First-principles data

Crystal  Symmetry  System  Method  Remark  V/N [Å³ per atom]  experimental value
Os5Sn2Si  I4/mmm  -  r²SCAN  -  15.4  -
Co3Ag2Cu2  I4mm  -  r²SCAN  -  13.0  -
Sn2GeMgSe4  Pm  -  rVV10  -  26.7  -
β-BiFeO3  Pnma  at 6 GPa  GGA-PBEsol  not the ground state; doubtful  10.9  BiFeO3 (R3c) at ambient pressure: volume = 12.47 Å³/atom (295 K, diffraction)
Rb2TeO2F4  I4/m  -  SCAN  -  18.7  -
Sc2Ru3Co  R-3m  under uniaxial strain of +1% in the [0001] direction  r²SCAN  -  15.6  -
CoPtCu5  R3m  -  r²SCAN  -  12.2  -
GeSi10C5  P3m1  under 8 GPa  SevenNet-0 (machine-learned potential)  -  12.3  -
La2Au6Zn  P-3m1  -  vdW-DF3-opt2  -  21.4  -
Ni2CuIn5  Imm2  -  LDA  -  18.7  -
ordered Hg0.5Cd0.5Se0.5Te0.5  P-4m2  -  PET-OMat-S (machine-learned potential)  -  33.4  -
Zn2HgN6F6  C2/m  -  r2SCAN+rVV10  -  14.5  -